At the DFT (r2SCAN) level, tetragonal AgAuFe4Y6 (I4/mmm) (remark: doubtful: it relaxed to a cell whose proportions differ from the given one's by over 8%) shows a mean density of states in a window of roughly ±0.4 eV centred on E_F of 0.878 states/eV per atom, a degree of spin polarisation around E_F of -27.25 %, a Voigt–Reuss–Hill shear modulus of 31.62 GPa, a Young's modulus (Voigt–Reuss–Hill average) of 81.80 GPa, a c11 of 113.7 GPa and a c12 of 41.06 GPa. At the DFT (PBEsol) level, Ta4WC4 (I4/m) shows an enthalpy of formation of -0.59 eV/atom. According to DFT (PBEsol), LuAgO2 (P63/mmc) (remark: doubtful) has a harmonic mean of the directional hole effective masses of 1.254 m₀. According to CHGNet 0.3.0 (machine-learned potential), 36H-SiC (P3m1) (-0.75% biaxial strain in the (0001) plane) has an atomic volume of 10.4 Å^3/atom. When unstrained SiC (P3m1) is measured, the volume is 10.33 Å³/atom (diffraction). At the PBEsol+DMFT level, ZrNiGe (P4/nmm) shows a computed VBM–CBM gap of 0.00 eV. At the DFT (r2SCAN) level, orthorhombic Co2Pt3 (Cmmm) (remark: without LO-TO splitting) shows a highest-frequency Γ mode without LO–TO splitting of 295 cm^-1. At the N12-SX level, trigonal Ge3S2Te4 (P3m1) (pressurized to 1 GPa) shows a computed VBM–CBM gap of 0.00 eV. At the DFT (r2SCAN) level, tetragonal Al5RuTi (P4/mmm) (-1% isotropic strain within the (001) plane) shows a lattice parameter along the a axis of 4.073 Å, a unit-cell edge length c of 6.670 Å, a density of 4.261 g cm⁻³, a mean NN distance of 2.565 Å, a minimum first-shell coordination distance d_min of Ru of 2.463 Å and a longest Ru bond length in the first coordination shell of 2.463 Å. At the r²SCAN0 level, AgCuCdSiS4 (I-4) (remark: doubtful: the cell isn't fully relaxed) shows a computed minimum vertical band gap of 3.131 eV. At the TPSS level, monoclinic O4Rb4Ru (C2/m) shows a magnetization M of 0.22 μB/atom. According to MACE-MPA-0 (machine-learned potential), orthorhombic CaO8Sb2Sn (Cmmm) has an atomic volume of 12.9 Å^3/atom. According to SOGGA, cubic CoTa (Pm-3m) (-1% isotropic strain within the (001) plane) (remark: not the ground state) has a mean density of states in a window of roughly ±0.2 eV centred on E_F of 1.394 states/eV per atom, an average v_F of 2.608 10⁵ m/s, a degree of spin polarisation around E_F of -8.80 %, a highest spin magnetic moment among all atomic sites of 1.150 μ_B, a magnetocrystalline anisotropy energy (MAE, easy axis positive) of 0.255 meV atom⁻¹ and a volumetric magnetocrystalline anisotropy K_mc (positive for easy axis, negative for easy plane) of 2.935 MJ/m³. According to DFT (PBEsol), trigonal Cd6SSe3Te2 (P3m1) has a mean density of states in a window of roughly ±0.4 eV centred on E_F of 0.251 states/eV per atom. At the DFT (r2SCAN) level, MnPd8 (I4/mmm) (-0.5% biaxial strain in the (110) plane) shows a magnetization M of 0.76 μB/atom. According to rev-vdW-DF2, trigonal PtS4Sn (P3m1) (-1% isotropic strain within the (0001) plane) has a harmonic mean of the directional hole effective masses of 1.155 m₀, a strain energy of 2.403 meV atom⁻¹ and an average of the two in-plane principal stresses (tension taken as positive) of -1.781 GPa. According to DFT (r2SCAN), rhombohedral C2LiO6Ru (R-3) has a magnetization M of 0.10 μB/atom.